Simulation summary

formula; symmetry; system; observed; method; remark; result
CsKNaSb; P-3m1; -4.5% uniaxial strain along [11-20]; -; HSE06 hybrid DFT; -; theoretical electronic band gap 0.89 eV
CoPtSe4; P2/m; -3% uniaxial strain along [010]; -; r²SCAN+rVV10; -; "a-axis length 5.073 Å; lattice parameter b 3.513 Å; unit cell dimension c 6.361 Å; density 8.350 g cm⁻³; average nearest-neighbor distance 2.389 Å; shortest Co–neighbor distance in the first coordination shell 2.368 Å"
Ni5SiAs; P4/mmm; -1% uniaxial strain along [001]; -; HSE06 hybrid DFT; -; min. optical phonon freq. at Γ (imag. as negative) 143.1 cm-1
KNaTiF6; P312; -; -; HSE06 hybrid DFT; -; theoretical direct band gap 7.414 eV
Ga2AlAsSb2; I-4m2; -2% uniaxial strain along [110]; -; r2SCAN meta-GGA; -; mean atomic volume 21.7 A^3/atom
argutite (GeO2); -; -; volume 9.26 Å³/atom (diffraction); r²SCAN+D3(BJ); -; mean atomic volume 9.2 A^3/atom
InGaS2; R3m; -3% biaxial strain in the (0001) plane, other dimensions held; -; rev-vdW-DF2; -; theoretical direct band gap 1.322 eV
CuAu-I-type PtMn; -; +1.6% uniaxial strain along [001], other dimensions held; unstrained PtMn (P4/mmm): ordered moment 4.3 μB (powder, for Mn, 295 K, neutron diffraction); rev-vdW-DF2; doubtful: the run may have ended in a false, metastable or unconverged electronic or spin state; "density of electronic states g(E) within roughly 0.4 eV on either side of the Fermi level 0.565 states/eV per atom; maximum site-projected spin moment 3.631 μB"